HfMnPtRh (F-43m) by HSE06 (remark: without LO-TO splitting) → top optical phonon 205 cm⁻¹
AuIn2 (Fm-3m), +1% biaxial strain in the (110) plane by PBEsol+D3 (remark: without LO-TO splitting) → top optical phonon 129 cm⁻¹
SrCaMgPAs (No. 36), at a pressure of 1 GPa by MACE-MPA-0 (machine-learned potential) (remark: without LO-TO splitting) → top optical phonon 308 cm⁻¹
WAlO4 (C2/m), +2% biaxial strain in the (001) plane by PBEsol (remark: without LO-TO splitting) → top optical phonon 854 cm⁻¹
FeAlO4 (P21/c) by CHGNet 0.3.0 (machine-learned potential) (remark: not the ground state; without LO-TO splitting) → top optical phonon 695 cm⁻¹
Pb5S3Se2 (R-3m), -4.5% uniaxial strain along [0001], other dimensions held by r2SCAN (remark: without LO-TO splitting) → top optical phonon 239 cm⁻¹
Y₂AlC (No. 166) by PBEsol (remark: without LO-TO splitting) → top optical phonon 436 cm⁻¹
In2BiSbS2 (Cm), -2% uniaxial strain along [010] by rVV10 (remark: without LO-TO splitting) → top optical phonon 251 cm⁻¹
ordered Sr₀.₅Ca₀.₅Se₃ (No. 81) by PBEsol (remark: without LO-TO splitting) → top optical phonon 239 cm⁻¹
ZrTaGa (No. 74) by PET-OMAD-S (machine-learned potential) (remark: without LO-TO splitting) → top optical phonon 278 cm⁻¹
ZrSn2S3Se3 (P3m1), +0.5% biaxial strain in the (0001) plane by rVV10 (remark: without LO-TO splitting) → top optical phonon 298 cm⁻¹
TaHf₂AlB₈ (No. 191) by PET-OMAD-S (machine-learned potential) (remark: without LO-TO splitting) → top optical phonon 863 cm⁻¹
Rb₄Au₄Se₂TeS (No. 44), at a pressure of 2 GPa by PBEsol (remark: without LO-TO splitting) → top optical phonon 341 cm⁻¹
SbB₃O₆ (No. 5) by r2SCAN (remark: without LO-TO splitting) → top optical phonon 1466 cm⁻¹
NbTiGe2 (P2/m) by PET-OMat-S (machine-learned potential) (remark: without LO-TO splitting) → top optical phonon 286 cm⁻¹
LaPd2Al (R-3m) by PBEsol (remark: without LO-TO splitting) → top optical phonon 297 cm⁻¹
SeP₂O₆F₂ (No. 147) by rVV10 (remark: without LO-TO splitting) → top optical phonon 995 cm⁻¹
AuZn₄ (No. 139) by HSE06 (remark: doubtful: this method may have relaxed the cell to another structure than the given one; without LO-TO splitting) → top optical phonon 186 cm⁻¹
Mg2Pb3S3Se2 (R-3m), -1% biaxial strain in the (10-10) plane by r2SCAN (remark: without LO-TO splitting) → top optical phonon 305 cm⁻¹
CdY₂PbO₆ (No. 146), in the CdBi₂PbO₆ lattice by r2SCAN (remark: without LO-TO splitting) → top optical phonon 520 cm⁻¹
TaP (I41md), -1.2% uniaxial strain along [001] by r2SCAN (remark: without LO-TO splitting) → top optical phonon 415 cm⁻¹ [lab value: unstrained TaP (I41md): highest zone-centre phonon = 411 cm⁻¹ (single crystal, Raman at room temperature)]
Li2TlGaS4 (I-4), on the lattice of Li2TlGaSe4 by PBEsol (remark: without LO-TO splitting) → top optical phonon 291 cm⁻¹
Pb2HgZnTe4 (Pmm2) by PBEsol (remark: without LO-TO splitting) → top optical phonon 159 cm⁻¹
Hf₂SiN (No. 194) by r2SCAN (remark: without LO-TO splitting) → top optical phonon 522 cm⁻¹
Ti₂NbN₃ (No. 71) by HSE06 (remark: without LO-TO splitting) → top optical phonon 608 cm⁻¹
Zr₄Hf₃TiGe₄ (No. 121), in the Zr₄TiNb₃Ge₄ lattice by PET-MAD-S 1.6 (machine-learned potential) (remark: without LO-TO splitting) → top optical phonon 293 cm⁻¹
ScAgCd2 (Fm-3m) by PBEsol (remark: without LO-TO splitting) → top optical phonon 213 cm⁻¹
NaCdI₃ (No. 12), in the AgCdI₃ lattice by rVV10 (remark: without LO-TO splitting) → top optical phonon 221 cm⁻¹
HfTa₂WO₁₀ (No. 99), [110]–[001] shear strain: +5.4% by HSE06 (remark: without LO-TO splitting) → top optical phonon 1051 cm⁻¹
Ca₆Al₂O (No. 12) by MACE-MPA-0 (machine-learned potential) (remark: without LO-TO splitting) → top optical phonon 266 cm⁻¹
TiIn (No. 123) by PBEsol (remark: without LO-TO splitting) → top optical phonon 241 cm⁻¹
MgOF (No. 12) by SevenNet-0 (machine-learned potential) (remark: without LO-TO splitting) → top optical phonon 817 cm⁻¹